PBEsol predicts that AgCo₂Ti₂ in Immm has a lowest ω_opt(Γ) (< 0 if imaginary) of 86.91 cm-1.
r2SCAN predicts that GaK₂H₅ in P4/mmm has a D_calc of 2.078 g/cc, an average nearest-neighbor distance ⟨dNN⟩ of 2.004 angstrom, an a-axis lattice constant of 5.783 angstrom, a c-axis lattice parameter of 3.655 angstrom and a mean distance between the gallium site and the 6 closest atoms of 1.768 angstrom.
LDA predicts that Mg₃PCl₃ in Pm3̄m has a V/N of 19.3 Å3/atom.
BEEF-vdW predicts that Ir2Mg3 in P-3m1 has a lowest ω_opt(Γ) (< 0 if imaginary) of 85.99 cm-1.
PBEsol predicts that Cu₂CdO₃ in Pmmn has a V/N of 11.8 Å3/atom.
DD-r²SCANH predicts that manganese fluorotitanate in Fm3̄m has a net magnetization of 0.62 μB/atom.
In the lab, Cu2ZnSnSe4 (I-4) shows a thermal conductivity of 3.3 W/(m K) (300 K) and a thermal conductivity of 3.2 W/(m K). r2SCAN gives kesterite copper zinc tin selenide in I4̄ a lowest ω_opt(Γ) (< 0 if imaginary) of 60.95 cm-1, a directionally averaged lattice thermal conductivity κL at 300 K of 7.060 W m⁻¹ K⁻¹, a κL perpendicular to c at 300 K of 6.982 W m⁻¹ K⁻¹, a κL,c(300 K) of 7.214 W m⁻¹ K⁻¹ and an isotopically pure lattice thermal conductivity κ_pure at 300 K, averaged over x, y and z of 7.130 W m⁻¹ K⁻¹.
r2SCAN gives MgAl2SnO6 in R3 (+1% biaxial strain in the (0001) plane) a lowest ω_opt(Γ) (< 0 if imaginary) of 221.1 cm-1, a direction-averaged optical dielectric constant of 3.426, a n_avg (long-wavelength limit, mean over directions) of 1.851 and an optical birefringence (extraordinary minus ordinary) of -0.045.
PBEsol gives CdPbSSe in C2/m (remark: doubtful) a static εr of 69.7.
OFR2 gives In₄AuNi in P4/mmm (remark: doubtful: it includes the strain energy of another functional's geometry) a formation energy per atom of -0.24 eV per atom.
PET-OMAD-S (machine-learned potential) predicts that Hf₄C₃O in Cmmm (remark: without LO-TO splitting) has a top zone-centre optical mode of 666 cm-1.
Experimentally, unstrained SiC (cubic, F-43m) has a smallest direct gap of 6.0 eV (300 K). PBEsol predicts that 27R-carborundum in R3m (under uniaxial strain of +2% in the [0001] direction, other dimensions fixed) has a computed direct band gap of 3.058 eV.
MACE-MPA-0 (machine-learned potential) gives Cs3ReO4 in I-42m a formation energy per atom of -1.75 eV per atom.
HSE06 gives VTi₂Si₃ in Amm2 (under 4 GPa) a V/N of 13.5 Å3/atom.
PBEsol gives MgPt₃ in Cmmm a Poisson's ratio (Hill) of 0.321, an isotropic aggregate VP of 4.439 km/s, a transverse acoustic velocity vT in polycrystalline form of 2.282 km/s and a Debye temperature derived from elastic moduli of 308.2 K.
OFR2 gives WSn2 in I4/mcm a formation energy per atom of 0.20 eV per atom.
TASK predicts that silver tantalate in C2/m (+0.8% (010) biaxial strain) has a computed band gap of 2.76 eV.
SOGGA11 predicts that RuSrBa₂O₆ in I4/m (-1% (001) biaxial strain) (remark: not the ground state) has a N(E) within ~0.2 eV of EF of 0.571 states/eV per atom, a spin polarization near the Fermi level of 95.77 %, a maximum site-projected spin moment of 1.250 μB, a strain energy per atom of 1.822 meV atom⁻¹ and an average in-plane normal stress (+ tensile, − compressive) of -1.381 GPa.
HSE06 gives InGeCrF₆ in P3 (-0.75% uniaxial deformation along [112̄0]) a net magnetization of 0.33 μB/atom.
rVV10 predicts that AuAgBr₂Cl₂ in P1̄ (-4.5% (001) biaxial strain, out-of-plane dimension fixed) (remark: without LO-TO splitting) has a top zone-centre optical mode of 323 cm-1.
PBEsol predicts that In4Al2PBi5 in P3m1 (on the lattice of In4Al2PSb5) (remark: without LO-TO splitting) has a top zone-centre optical mode of 306 cm-1.
HSE06 predicts that Y6Zn3AlGa2 in Immm (+3.6% uniaxial strain along [001], other dimensions held) has a N(E) within ~0.4 eV of EF of 0.486 states/eV per atom, a strain energy per atom of 11.86 meV atom⁻¹ and an axial stress under uniaxial loading (tensile positive) of 4.420 GPa.
vdW-DF3-opt2 predicts that ordered Hf₀.₅Zr₀.₅O₂ in P4̄m2 (under 10 GPa) has a computed band gap of 4.22 eV.
r2SCAN gives ordered Si₁.₅Ge₀.₅C in I4̄m2 (-3% (100) biaxial strain) a V/N of 12.8 Å3/atom.